DFT results

* CsCuS4 (P2_12_12_1, no. 19): DFT-r2SCAN atomic volume 26.8 Å^3/atom; vs measured: volume 25.62 Å³/atom (diffraction)
* vanadia (P4/n, no. 85): r2SCAN+U atomic volume 12.6 Å^3/atom; vs measured: V2O5 (Pmmn): volume 12.91 Å³/atom (diffraction)
* ScCuSb (R3m, no. 160): DFT-r2SCAN atomic volume 20.2 Å^3/atom
* NaAuIn3Pb (Cmcm, no. 63): revTPSS atomic volume 25.1 Å^3/atom
* NiCo3As4HTe4 (P1), no spin: DFT-r2SCAN atomic volume 17.3 Å^3/atom
* La23EuCu23ZnBi32 (P1, no. 1): r2SCAN+rVV10 atomic volume 25.2 Å^3/atom
* Si40C39 (I-4, no. 82): DFT-r2SCAN atomic volume 10.4 Å^3/atom
* potassium metagallate (I-42d, no. 122): r2SCAN+rVV10 atomic volume 14.8 Å^3/atom; vs measured: KGaO2 (Pbca): volume 15.07 Å³/atom (diffraction)
* Pd5Te (P-62m): DFT-r2SCAN atomic volume 15.9 Å^3/atom
* Sc4MgCu3 (Im-3m): DFT-r2SCAN atomic volume 18.2 Å^3/atom
* Nb3CuC2S2 (P3m1, no. 156): DFT-r2SCAN atomic volume 13.5 Å^3/atom
* CaSiP2 (I-42d): HSEsol atomic volume 21.1 Å^3/atom
* Hg10TiGe4Te20 (I-4, no. 82): r2SCAN+rVV10 atomic volume 32.7 Å^3/atom
* magnesium silicon phosphide (Pna2_1, no. 33): DFT-r2SCAN atomic volume 20.9 Å^3/atom; vs measured: MgSiP2 (I-42d): volume 20.65 Å³/atom (diffraction)
* Na2SeS4 (P2_1/c, no. 14): r2SCAN+rVV10 atomic volume 23.8 Å^3/atom
* TbNiGe (I4_1md, no. 109): DFT-r2SCAN atomic volume 18.8 Å^3/atom
* Cs3Ga3Te2S4 (C2/c, no. 15): DFT-r2SCAN atomic volume 35.5 Å^3/atom
* LaIr3 (P63/mmc): r2SCAN+rVV10 atomic volume 18.3 Å^3/atom
* BaPd2Sn (Pnma, no. 62): DFT-r2SCAN atomic volume 25.2 Å^3/atom
* AuBiSb (P2_13, no. 198): DFT-r2SCAN atomic volume 26.8 Å^3/atom
* LiPt (R-3m, no. 166): DFT-r2SCAN atomic volume 13.6 Å^3/atom; vs measured: LiPt (P-6m2): volume 13.62 Å³/atom (diffraction)
* CeNiGa (Pnma, no. 62): DFT-r2SCAN atomic volume 18.3 Å^3/atom
* CdZn3I6 (P21/m): r2SCAN+rVV10 atomic volume 35.7 Å^3/atom
* Co3IrSi2P2 (P2_1, no. 4): DFT-r2SCAN atomic volume 12.1 Å^3/atom